Simulation summary

Formula & Symmetry & expt. & Functional & Remark & Result \\
\hline
hexagonal cesium arsenide (Cs$_3$As) & P6$_3$cm & - & DFT (PBEsol) & - & E$_{form}$ -0.3 eV atom⁻¹ \\
cubic BaZrO3 & Pm-3m & - & revPBE & - & highest Γ-point phonon frequency including LO-TO splitting 644 cm-1 \\
rhombohedral Bi$_2$Te$_3$ & R$\bar{3}$m & a = 4.385, c = 30.497 Å (rhombohedral tetradymite, 300 K, hexagonal setting, neutron powder diffraction) & revPBE & it relaxed far from the starting structure & unit-cell edge length a 4.472 Å; c 42.700 Å \\
211 MAX phase AlCTi$_2$ & - & - & OFR2 & without LO-TO splitting & highest phonon wavenumber at q = 0 (without LO–TO splitting) 650 cm-1 \\
fluorite-type BaF$_2$ & - & refractive index = 1.475 (cubic, at 589 nm) & HSEsol & of the electrons alone, at long wavelengths & refractive index n 1.50; double refraction 0.000 \\
Sr3Ga3TaSi2O14 & P321 & - & BLYP & - & E$_{form}$ -2.8 eV atom⁻¹ \\
tetragonal barium manganese arsenide (BaMn$_2$As$_2$) & I4/mmm & band gap = 0.86 eV (single crystal, infrared transmission) & RPBE & - & calculated band gap 0.3 eV \\
ZnAl2O4 spinel & Fd-3m & a = 8.087 Å (spinel, quenched from 1473 K, X-ray diffraction) & B3LYP & - & unit-cell edge length a 8.134 Å \\
filled skutterudite P12PrRu4 & - & bulk modulus = 207 GPa (filled skutterudite) & AM05 & - & K$_0$ 181 GPa \\
huntite-type B$_4$Fe$_3$GdO$_{12}$ & - & - & PBE0 & in its own antiferromagnetic order & magnetization M 0.0 μB/atom \\
chalcopyrite AgGaS$_2$ & I$\bar{4}$2d & bulk modulus = 66.8 GPa & vdW-DF2 & - & K$_0$ 50 GPa \\
hcp Zn & - & - & r2SCAN, harmonic & the same as without the splitting, since it has no polar mode & highest Γ-point phonon frequency including LO-TO splitting 151 cm-1 \\
Mg4Nb2O9 & P-3c1 & formation enthalpy = -4424 kJ/mol (powder, DSC heat of reaction of MgO with Nb2O5) & HSEsol & - & E$_{form}$ -2.9 eV atom⁻¹ \\
rhombohedral B$_6$P & R$\bar{3}$m & - & DFT (r2SCAN) & - & cohesive energy E$_{coh}$ 6.09 eV atom⁻¹ \\
orthorhombic O$_6$RbTe$_2$Y & Pnma & a = 13.728, b = 6.041, c = 8.632 Å (298 K, diffraction, on the paper's own axes) & r2SCAN+D3 & - & unit-cell edge length a 13.656 Å; length of lattice vector b 6.065 Å; c 8.460 Å \\
inverse spinel CoFe$_2$O$_4$ & Imma & - & r2SCAN0 & - & calculated lowest direct bandgap 3.54 eV \\